DFT-PBEsol gives L12 Pt$_3$Cu a ρ(300 K) of 7.9 μΩ cm.

DFT-PBEsol gives Ag [Fm-3m] (-0.75% biaxial strain in the (001) plane) (remark: doubtful: the k-mesh, or the interpolation on it, may be too coarse) a ρ(300 K) of 1.6 μΩ cm. As measured, unstrained Ag (Fm-3m) has a resistivity of 1.63 μΩ cm (293 K).

DFT (r2SCAN) gives Mo (at 5 GPa) a ρ(300 K) of 5.0 μΩ cm. When Mo (Im-3m) at ambient pressure is measured, the resistivity is 5.2 μΩ cm (293 K).

DFT-PBEsol predicts that epsilon-TiH$_2$ [No. 139] ([001], [110] shear strain component = +3.38%) has a ρ(300 K) of 22.7 μΩ cm. When unstrained TiH2 (Fm-3m) is measured, the resistivity is 71 μΩ cm (polycrystal, 298 K, AC impedance at 10 Hz).